At the DFT (r2SCAN) level, trigonal AlGa2P2As [No. 156] (+1.2% biaxial strain parallel to (0001)) shows a cell parameter a of 3.955 Å, a lattice constant c of 9.523 Å, a crystallographic density D_x of 3.904 g/cm^3, a mean nearest-neighbour (NN) spacing of 2.382 Å, a distance from aluminum to the closest atom in its first coordination shell of 2.365 Å and a d_max from Al to its first coordination shell of 2.432 Å. In the lab, TiSi2 (Fddd) shows a = 4.8, b = 8.27, c = 8.55 Å (quoted from Rosenkranz and Frommeyer, on the paper's own axes) and a density of 4.13 g/cm³ (pycnometry). At the DFT-PBEsol level, C54 TiSi2 shows a cell parameter a of 4.762 Å, a unit-cell edge length b of 8.182 Å, a lattice constant c of 8.496 Å, a crystallographic density D_x of 4.175 g/cm^3 and a mean nearest-neighbour (NN) spacing of 2.523 Å.